Simulation summary

When Hf3ZrO8 (space group P-4m2) (-2% biaxial strain in the (100) plane) is calculated with r2SCAN, the mean atomic volume is 10.8 A^3/atom.
When InSc2AlSe6 (space group #146) is calculated with PBEsol, the mean atomic volume is 23.3 A^3/atom.
When Pd3AuSn2 (space group #164) (+1% uniaxial strain along [1-100]) is calculated with PET-OMat-S (machine-learned potential), the mean atomic volume is 17.9 A^3/atom.
We ran MACE-MPA-0 (machine-learned potential) on pre-perovskite PbTiO3 (space group I4/m) and found that its mean atomic volume is 15.4 A^3/atom. As measured, PbTiO3 (I4/m) has a volume of 14.65 Å³/atom (293 K, diffraction).
We ran r2SCAN on antifluorite Ag2Te (space group Fm-3m) and found that its mean atomic volume is 25.0 A^3/atom. Experimentally, Ag2Te (P21/c) has a volume of 22.56 Å³/atom (297 K, diffraction).
When MgCdZn2Si2O8 (space group #5) is calculated with MACE-MPA-0 (machine-learned potential), the mean atomic volume is 12.5 A^3/atom.
When Ta3Se4 (space group #12) is calculated with PET-OMat-S (machine-learned potential), the mean atomic volume is 20.0 A^3/atom.
We ran PET-OMat-S (machine-learned potential) on Rb2CaSnBr6 (space group #123) and found that its mean atomic volume is 39.4 A^3/atom.
We ran PBE on GeCTe4 (space group #5) and found that its mean atomic volume is 35.6 A^3/atom.
When Ni4SiGe3 (space group Pm) (at 3 GPa) is calculated with PET-OMAD-S (machine-learned potential), the mean atomic volume is 12.5 A^3/atom.
We ran MACE-MPA-0+D3(BJ) (machine-learned potential) on TiSO5 (space group #62) (at 1.5 GPa) and found that its mean atomic volume is 13.8 A^3/atom. When TiSO5 (Pnma) at ambient pressure is measured, the volume is 12.95 Å³/atom (298 K, diffraction).
We ran PBE+U on Ca2CoF6 (space group #64) and found that its mean atomic volume is 13.3 A^3/atom.
We ran r2SCAN on rhombohedral perovskite CsGeI3 (+1% biaxial strain in the (11-20) plane) and found that its mean atomic volume is 45.9 A^3/atom. Experiment gives unstrained CsGeI3 (R3m) a volume of 42.79 Å³/atom (293 K, diffraction).
When TiSiO4 (space group C2) (at 12 GPa) is calculated with PBE, the mean atomic volume is 12.6 A^3/atom.
When Heusler Ni2VSn (space group #225) is calculated with SevenNet-l3i5 (machine-learned potential), the mean atomic volume is 13.8 A^3/atom. In the lab, it shows a volume of 13.74 Å³/atom (diffraction).
When 4H-SiC (space group P63mc) (at 4 GPa) is calculated with PET-MAD-S 1.6 (machine-learned potential), the mean atomic volume is 10.2 A^3/atom. When SiC (R3m) at ambient pressure is measured, the volume is 10.36 Å³/atom (diffraction).
When LaLuF6 (space group #10) is calculated with SevenNet-l3i5 (machine-learned potential), the mean atomic volume is 15.9 A^3/atom.
We ran r²SCAN+D3(BJ) on WMoSe2Te2 (space group #187) and found that its mean atomic volume is 22.8 A^3/atom.
When PtVSi (space group #194) (+1.5% biaxial strain in the (0001) plane) is calculated with PBEsol, the mean atomic volume is 13.7 A^3/atom.
When zinc-blende SiGe (space group F-43m) is calculated with PBEsol, the mean atomic volume is 21.4 A^3/atom.
We ran MACE-MPA-0+D3(BJ) (machine-learned potential) on YLuAl2O6 (space group #121) and found that its mean atomic volume is 9.9 A^3/atom.
We ran PBE on Ge2STe (space group Pm) and found that its mean atomic volume is 26.0 A^3/atom.
We ran SevenNet-l3i5 (machine-learned potential) on Ti3Ir3GeSi2 (space group P-62m) (at 12 GPa) and found that its mean atomic volume is 14.4 A^3/atom.
When BaTiO3 (space group P63/mmc) is calculated with PBE, the mean atomic volume is 15.2 A^3/atom. Measurements on BaTiO3 (R3m) find a volume of 12.85 Å³/atom (diffraction).